First-principles data

When La₄PdPtN₄ (Cmmm, no. 65) is calculated with GGA-PBEsol, the S-wave velocity of the polycrystalline material is 2.553 km/s and the Debye temperature from elastic wave velocities is 328.3 K.
We ran HSE06 on CdHgSSe (100) (Pmn2₁, no. 31) (6.3 Å thin film) and found that its electron affinity is 4.02 eV.
We ran r²SCAN on a neutral vacant strontium site (VSr) in Sr₂PtH₆ (Cmce, no. 64) (periodic cell with 36 atoms) and found that its average nearest-neighbor outward relaxation at the defect site is 0.216 angstrom and its largest atomic shift in the host crystal is 0.313 angstrom.
When YSc₄Hf (Amm2, no. 38) is calculated with GGA-PBEsol, the Debye temperature from elastic wave velocities is 300.1 K.
We ran WC on La₂Pd₄InAl (101̄0) (P3̄m1, no. 164) (7.8 Å thin film) (remark: doubtful) and found that its N(E) within ~0.2 eV of EF is 0.597 states/eV per atom.
When P substituting for S (site 2 of 2) in ZnIn2S2Se2 (P1) (1 in 10) is calculated with r²SCAN, the calculated widest DOS gap near the Fermi level EF is 0.921 eV and the calculated energy gap between occupied and unoccupied states is 0.921 eV.
When NiCuAl₃ (112̄0) (R3m, no. 160) (6.9 Å thin film) is calculated with r²SCAN+rVV10 (remark: doubtful), the N(E) within ~0.2 eV of EF is 0.447 states/eV per atom.
In experiments on bulk VO2 (monoclinic, P21/c), the optical gap is 0.62 eV (semiconducting phase, just below the 340 K transition, optical measurements). We ran GGA-PBEsol on the (110) face of VO₂(R) (9.6 Å thin film) and found that its calculated electronic band gap is 0.00 eV.
We ran HSE06 on a substitutional rhodium impurity at the tin site (RhSn) in rock-salt SnSe (substitution level 1/27) (remark: doubtful) and found that its M_tot per cell is 3 Bohr magnetons and its max. atomic spin moment ms is 1.485 Bohr magnetons.
We ran r²SCAN on WMn2 (Fd-3m) and found that its N(E) within ~0.4 eV of EF is 1.198 states/eV per atom.
When InSn₂ (001) (I4/mmm, no. 139) (14.7 Å thin film) is calculated with LDA (remark: doubtful: it includes the strain energy of another functional's geometry), the surface energy γ is 0.53 J/m^2.
When PtNiZn₃ (001) (C2/c, no. 15) (4.3 Å thin film) is calculated with r²SCAN+rVV10, the calculated electronic band gap is 0.00 eV.
We ran HSE06 on In₂Al₂AsSb₃ (010) (P1, no. 1) (11.0 Å thin film) and found that its surface energy γ is 0.49 J/m^2.
We ran r²SCAN on AgTlO₂ (101̄0) (R3̄m, no. 166) (9.9 Å thin film) and found that its N(E) within ~0.2 eV of EF is 0.675 states/eV per atom.
We ran r²SCAN+D3(BJ) on a neutral native magnesium interstitial (Mgᵢ) in MgSe₂ (Pnnm, no. 58) (periodic cell with 24 atoms) and found that its calculated widest DOS gap near the Fermi level EF is 1.259 eV and its calculated energy gap between occupied and unoccupied states is 1.259 eV.
When a neutral molybdenum-on-vanadium antisite (Mo_V) (next to 4 Mo, 4 Pd and 6 V) in V₃Mo₂Pd (P4/mmm, no. 123) (periodic cell with 24 atoms) is calculated with HISS, the N(E) within ~0.4 eV of EF is 0.580 states/eV per atom.
When Fe₂Sc₄SiGe₃ (Cm, no. 8) is calculated with HSE06, the calculated electronic band gap is 0.00 eV.
We ran GGA-PBEsol on Rb₂VCl₄Br₂ (I4/mmm, no. 139) and found that its lowest q = 0 optical phonon frequency ν_opt (minus sign if imaginary) is 30.02 cm-1.
We ran r²SCAN on the (100) surface of Hg3STe2 (Imm2) (8.9 Å film) and found that its surface energy γ is 0.13 J/m^2.
In experiments on Al0.6Ga0.4N (alloy, wurtzite, P63mc), the band gap is 4.72 eV (film, 295 K, optical transmission). When Ga₂Al₃N₅ (010) (C2/m, no. 12) (8.2 Å thin film) is calculated with r²SCAN+D3(BJ)-ATM, the calculated direct gap Eg,dir is 2.742 eV.
When Hf2Ta3Sb4 (Cm) is calculated with r²SCAN, the density ρ is 11.52 g/cc, the average nearest-neighbour interatomic distance is 2.839 angstrom, the lattice constant a is 14.71 angstrom, the lattice constant b is 3.620 angstrom, the unit-cell parameter c is 10.34 angstrom and the cell angle beta (conventional cell) is 133.4 deg.
We ran B3PW91 on BaLaCuTe₃ (Pnma, no. 62) and found that its calculated widest DOS gap near the Fermi level EF is 1.900 eV and its calculated energy gap between occupied and unoccupied states is 1.900 eV.
We ran HSE06 on Cu₂ZnSiO₄ (010) (C2/m, no. 12) (7.0 Å thin film) and found that its valence band maximum below the vacuum level is 5.53 eV.
We ran DD-r²SCANH on a substitutional germanium impurity at the phosphorus site (GeP) (site 3 of 10) in SrSi₇P₁₀ (P1, no. 1) (substitution level 1/20) and found that its calculated widest DOS gap near the Fermi level EF is 0.874 eV, its calculated energy gap between occupied and unoccupied states is 0.874 eV, its M_tot per cell is 1 Bohr magnetons and its max. atomic spin moment ms is 0.258 Bohr magnetons.
When a substitutional antimony impurity at the tin site (SbSn) in SrLa₂Sn₂ (P4/mbm, no. 127) (substitution level 1/12) is calculated with r²SCAN+rVV10, the N(E) within ~0.4 eV of EF is 0.677 states/eV per atom.
We ran GGA-PBEsol on RbCdGeAs2 (P-1) and found that its formation energy is -0.29 eV atom⁻¹.
When Sn₂CdTeS₂ (Cmcm, no. 63) is calculated with GGA-PBEsol, the mean atomic volume is 25.4 Å3/atom.
When a neutral vacant oxygen site (VO) in La₃SeO₃ (R3̄, no. 148) (periodic cell with 28 atoms) is calculated with r²SCAN, the average nearest-neighbor outward relaxation at the defect site is 0.097 angstrom and the largest atomic shift in the host crystal is 0.126 angstrom.
We ran r²SCAN+SOC on ZrVMo2N4 (P2/m) and found that its N(E) within ~0.4 eV of EF is 0.447 states/eV per atom.
When a neutral palladium-on-gold antisite (PdAu) in PdAuIn₄ (P4/mmm, no. 123) (periodic cell with 24 atoms) is calculated with LDA, the N(E) within ~0.4 eV of EF is 0.384 states/eV per atom.
When Y2ScC (C2/c) is calculated with HSEsol, the N(E) within ~0.4 eV of EF is 0.785 states/eV per atom and the mixing energy relative to Y₃C and Sc₃C in the Immm structure is 34.98 meV per atom.
When GaAlBAs₃ (100) (Imm2, no. 44) (7.5 Å thin film) is calculated with vdW-DF3-opt2, the electron affinity is 4.72 eV.